According to GW (G0W0 from r2SCAN), Rb4HfTe4 (space group I-42m) has a calculated band-gap energy of 3.83 eV. At the PBEsol level, W2Ta3Ni (space group P4/mmm) shows a density of states N(E) averaged over approximately EF ± 0.2 eV of 0.931 states/eV per atom. According to r2SCAN+D3(BJ), MgHgPt3Si (space group R3m) has a density of states N(E) averaged over approximately EF ± 0.2 eV of 0.172 states/eV per atom. According to BEEF-vdW, Ti3NbSe8 (space group P-3m1) has a density of states N(E) averaged over approximately EF ± 0.4 eV of 0.437 states/eV per atom. At the PET-OMat-S (machine-learned potential) level, V2Ta3Si4 (space group P21/c) (remark: without LO-TO splitting) shows a maximum zone-center phonon frequency (no LO-TO splitting) of 495 cm^-1. At the WC level, L21 HfCo2Sn shows a net magnetization of 0.50 Bohr magnetons per atom. Experiment gives it a net moment of 0.502 μB/atom (or 2.15 when corrected for impurity phases, extrapolated to 0 K, by SQUID magnetometry, on an arc-melted, annealed sample). According to r2SCAN, Sc2CoAs (space group Amm2) (-1.2% biaxial strain in the (010) plane) has a longest As bond length in the first coordination shell of 2.800 Å and a (010) out-of-plane strain of 1.351 %. According to r2SCAN, TiMnFe4 (space group F-43m) (remark: doubtful) has a density of states N(E) averaged over approximately EF ± 0.2 eV of 0.427 states/eV per atom, a spin polarization ratio near the Fermi energy of 39.16 % and a largest on-site spin moment of 3.599 Bohr magnetons. At the BEEF-vdW level, RhNiAgTi3 (space group Amm2) (constrained to the RhNiAgAl3 lattice) shows a calculated band-gap energy of 0.00 eV. At the PBEsol level, VPtSSe3 (space group P3m1) (on the lattice of TaPtSSe3) shows a net magnetization of 0.18 Bohr magnetons per atom. According to HSE06, BiO2 (space group C2/c) (ε_biax = -1.5% in the (100) plane) has a mean atomic volume of 14.1 Å³ per atom. Measurements on unstrained BiO2 (C2/c) find a volume of 13.98 Å³/atom (diffraction). At the MACE-MPA-0 (machine-learned potential) level, ZrNi7 (space group P-6m2) shows a mean atomic volume of 12.1 Å³ per atom. At the r2SCAN level, MoB4 (space group Immm) shows an E_f of -0.17 eV atom⁻¹. According to r2SCAN+D4, C16H2Br2F10N4 (space group P-1) (pressurized to 4 GPa) (remark: doubtful) has a conduction-band effective mass of 3.76 mₑ. According to PBEsol, TmNiGe (space group P63/mmc) has an E_f of -0.69 eV atom⁻¹. According to HSE06, face-centered cubic Rh (-1.2% [111] uniaxial strain) has a calculated band-gap energy of 0.00 eV. Experiment gives unstrained Rh (Fm-3m) a band gap of 0 eV (a metal, no gap).